First-principles data

Calculations on ScCl3 in R-3 (+4.5% biaxial strain in the (0001) plane) with PBE+D3(BJ) yield a lattice constant a of 6.637 Å, a density of 2.261 g/cm³, a mean distance to the nearest neighbour of 2.515 Å, a shortest distance from Sc to its first shell of neighbours of 2.515 Å and a longest distance from Sc to its first shell of neighbours of 2.518 Å. As measured, unstrained ScCl3 (R-3) has a density of 2.38 g/cm³. As measured, unstrained ScCl3 (α-TiCl3 type, R-3) has a = 6.38, c = 17.78 Å (X-ray diffraction).
Calculations on MgCd2Te3 in P3m1 (+2.4% uniaxial strain along [11-20]) with DFT-PBEsol yield a volume of 34 Å³/atom.
With SCAN, we obtain for rhombohedral In3AlO6 in R32, No. 155 a calculated band gap of 2.3 eV.
Calculations on high-temperature V3O5 in C2/c, No. 15 with DFT-PBEsol yield a volume of 10 Å³/atom. Measurements on V3O5 (C2/c) find a volume of 10.17 Å³/atom (diffraction).